First-principles data

Within r2SCAN, KLaSn2O6 (P4/mmm, no. 123) is found to have a unit cell dimension a of 4.055 angstrom, a lattice parameter c of 8.167 angstrom, a ρ_calc of 6.325 g/cm3, an average nearest-neighbor distance ⟨d_NN⟩ of 2.186 angstrom, a shortest Sn–neighbor distance in the first coordination shell of 2.006 angstrom and a longest Sn–neighbour distance in the first coordination sphere of 2.077 angstrom.
Within PBEsol, D0a NbNi3 (+1.5% equibiaxial strain in (001)) is found to have a unit cell dimension a of 4.257 angstrom, a lattice parameter b of 5.118 angstrom, a lattice parameter c of 4.435 angstrom, a ρ_calc of 9.245 g/cm3, an average nearest-neighbor distance ⟨d_NN⟩ of 2.494 angstrom and a shortest Ni–neighbor distance in the first coordination shell of 2.482 angstrom. Experimentally, NbNi3 (Pmmn) has a = 4.26, b = 5.116, c = 4.565 Å (diffraction, on the paper's own axes).
Within PBE, ScNbTe3 (R-3, no. 148) is found to have a unit cell dimension a of 6.792 angstrom, a lattice parameter c of 20.57 angstrom, a ρ_calc of 6.313 g/cm3 and an average nearest-neighbor distance ⟨d_NN⟩ of 2.855 angstrom.
Within PBE, LaMn2NiIn6 (Pmmn, no. 59) is found to have a unit cell dimension a of 4.479 angstrom, a lattice parameter b of 7.714 angstrom and a lattice parameter c of 12.51 angstrom.
Within PBE, CoRu3Si4 (Pm, no. 6) (-0.75% [100] uniaxial strain) is found to have a unit cell dimension a of 5.643 angstrom, a lattice parameter b of 2.968 angstrom, a lattice parameter c of 6.302 angstrom, a ρ_calc of 7.465 g/cm3, an average nearest-neighbor distance ⟨d_NN⟩ of 2.394 angstrom and a shortest Co–neighbor distance in the first coordination shell of 2.348 angstrom.
Within PBE+U, V2TlO4 (Pnma) is found to have a unit cell dimension a of 9.588 angstrom, a lattice parameter b of 3.060 angstrom and a lattice parameter c of 13.56 angstrom.
Within LDA, SmPd2Ga2 (I4/mmm, no. 139) (-2% equibiaxial strain in (110)) is found to have a unit cell dimension a of 4.087 angstrom, a lattice parameter c of 10.60 angstrom, a ρ_calc of 9.440 g/cm3, an average nearest-neighbor distance ⟨d_NN⟩ of 2.593 angstrom, a shortest Pd–neighbor distance in the first coordination shell of 2.470 angstrom and a longest Pd–neighbour distance in the first coordination sphere of 2.470 angstrom. When unstrained SmPd2Ga2 (I4/mmm) is measured, a = 4.217, c = 10.414 Å (298 K, diffraction).
WMoTe4 (P-6m2, no. 187) (+1.5% equibiaxial strain in (0001)) was studied in rev-vdW-DF2, where its unit cell dimension a equals 3.588 angstrom, its lattice parameter c equals 13.98 angstrom, its ρ_calc equals 8.419 g/cm3, its average nearest-neighbor distance ⟨d_NN⟩ equals 2.744 angstrom, its shortest Mo–neighbor distance in the first coordination shell equals 2.742 angstrom and its longest Mo–neighbour distance in the first coordination sphere equals 2.742 angstrom.
Within rVV10, InGa3N3Sb (P3m1, no. 156) is found to have a unit cell dimension a of 3.246 angstrom, a lattice parameter c of 14.62 angstrom, a ρ_calc of 6.073 g/cm3, an average nearest-neighbor distance ⟨d_NN⟩ of 2.117 angstrom, a shortest In–neighbor distance in the first coordination shell of 2.277 angstrom and a longest In–neighbour distance in the first coordination sphere of 2.277 angstrom.
Within PBEsol, Hf6ZrTaN8 (Fmm2, no. 42) (+2% equibiaxial strain in (100)) is found to have a unit cell dimension a of 6.148 angstrom, a lattice parameter b of 11.00 angstrom, a lattice parameter c of 10.97 angstrom, a ρ_calc of 13.03 g/cm3, an average nearest-neighbor distance ⟨d_NN⟩ of 2.241 angstrom and a shortest N–neighbor distance in the first coordination shell of 2.221 angstrom.
Within PBE+U, Gd2PtCd2In6 (P4/mmm, no. 123) is found to have a unit cell dimension a of 4.702 angstrom and a lattice parameter c of 12.07 angstrom.
SrPt2As2 (P4/nmm, no. 129) was studied in PBE, where its unit cell dimension a equals 4.544 angstrom, its lattice parameter c equals 9.948 angstrom, its ρ_calc equals 10.15 g/cm3, its average nearest-neighbor distance ⟨d_NN⟩ equals 2.715 angstrom, its shortest As–neighbor distance in the first coordination shell equals 2.521 angstrom and its longest As–neighbour distance in the first coordination sphere equals 2.603 angstrom.
Within r2SCAN, SnGe9 (Imm2, no. 44) is found to have a unit cell dimension a of 4.077 angstrom, a lattice parameter b of 20.39 angstrom, a lattice parameter c of 5.764 angstrom, a ρ_calc of 5.353 g/cm3 and an average nearest-neighbor distance ⟨d_NN⟩ of 2.473 angstrom.
LuNi4P2 (P42/mnm, no. 136) was studied in PBE, where its unit cell dimension a equals 7.024 angstrom and its lattice parameter c equals 3.580 angstrom. In experiments on it, a = 7.047, c = 3.583 Å (polycrystal, powder X-ray diffraction).
Zn2SSe (Cm, no. 8) (-0.5% equibiaxial strain in (100)) was studied in PBEsol, where its unit cell dimension a equals 12.92 angstrom, its lattice parameter b equals 3.865 angstrom, its lattice parameter c equals 6.696 angstrom, its ρ_calc equals 4.877 g/cm3, its average nearest-neighbor distance ⟨d_NN⟩ equals 2.344 angstrom and its shortest Zn–neighbor distance in the first coordination shell equals 2.310 angstrom.
AuAg3In2 (P-6m2, no. 187) (+2.4% equibiaxial strain in (0001)) was studied in PBEsol, where its unit cell dimension a equals 4.840 angstrom, its lattice parameter c equals 5.656 angstrom, its ρ_calc equals 10.86 g/cm3, its average nearest-neighbor distance ⟨d_NN⟩ equals 2.796 angstrom, its shortest Ag–neighbor distance in the first coordination shell equals 2.794 angstrom and its longest Ag–neighbour distance in the first coordination sphere equals 3.138 angstrom.